Simulation summary

NaInO2 (sodium indate) (R-3m, No. 166) was studied in r²SCAN+D3, where its formation energy equals -1.9 eV per atom.

LuAu2 (I4/mmm) was studied in r²SCAN+rVV10, where its formation energy equals -0.9 eV per atom.

BaTiSi3O9 (P-6c2, No. 188) was studied in DFT-LDA, where its formation energy equals -3.3 eV per atom.

cristobalite-type boron phosphate (I-4, No. 82) was studied in BLYP, where its formation energy equals -2.3 eV per atom.

perovskite potassium copper fluoride (I4/mcm, No. 140) was studied in rVV10, where its formation energy equals -2.3 eV per atom.

Within PBE0, Ba3Tb2P4S16 (Pbcn, No. 60) is found to have a formation energy of -1.3 eV per atom.

Ag2PdO2 (Immm, No. 71) was studied in r2SCAN meta-GGA, where its formation energy equals -0.3 eV per atom.

rock-salt lithium bromide was studied in BEEF-vdW, where its formation energy equals -1.6 eV per atom. In experiments on it, the formation enthalpy is -350.2 kJ/mol (298 K, thermochemical tables).